{"formula": "α-molybdenum disilicide", "sg": "I4/mmm", "case": "uniaxial strain ε = -2.4% along [001]", "measured": "unstrained MoSi2 (I4/mmm): volume 13.42 Å³/atom (diffraction)", "xc": "PBE", "average volume per atom [Å3/atom]": 13.4}